First-principles data

- monoclinic InGe2 in C2/m, monoclinic: HISS mean density of states in a window of roughly ±0.4 eV centred on EF 0.382 states/eV per atom
- tetragonal Ca2MgNAs in P4/mmm, tetragonal: optPBE-vdW formation enthalpy -1.10 eV atom⁻¹
- tetragonal Li2ZnSnS4 in I-42m, tetragonal: PET-OMAD-S (machine-learned potential) B0 44 GPa
- LaCoGa5 in P4/mmm: DFT (PBEsol) (remark: without LO-TO splitting) highest-frequency Γ mode without LO–TO splitting 231 1/cm
- Y6WO12 in R-3, -1.5% biaxial strain in the (11-20) plane: r2SCAN meta-GGA frequency of the lowest Γ-point optical mode (negative values denote imaginary frequencies) 111.2 1/cm, average high-frequency dielectric constant 4.232, zero-frequency electronic refractive index (directional average) 2.057
- tetragonal LaCr2Si2C in P4/mmm, tetragonal, -1% [001] uniaxial strain: r2SCAN meta-GGA lattice parameter along the a axis 4.007 Å, c 5.379 Å, ρ 5.981 g/cc, mean nearest-neighbor separation 2.265 Å, d_min(Si–first shell) 2.446 Å, maximum first-shell bond length around silicon 3.162 Å; vs observed: unstrained LaCr2Si2C (P4/mmm): a = 4.063, c = 5.43 Å (polycrystal, powder XRD)
- orthorhombic CoGe2 in Cmce, orthorhombic, sheared by +3.6% between the [001] and [100] axes: CHGNet 0.3.0 (machine-learned potential) frequency of the lowest Γ-point optical mode (negative values denote imaginary frequencies) 45.69 1/cm
- ScPtPd2 in P4/mmm: r2SCAN meta-GGA cell volume per atom 15.7 Å^3/atom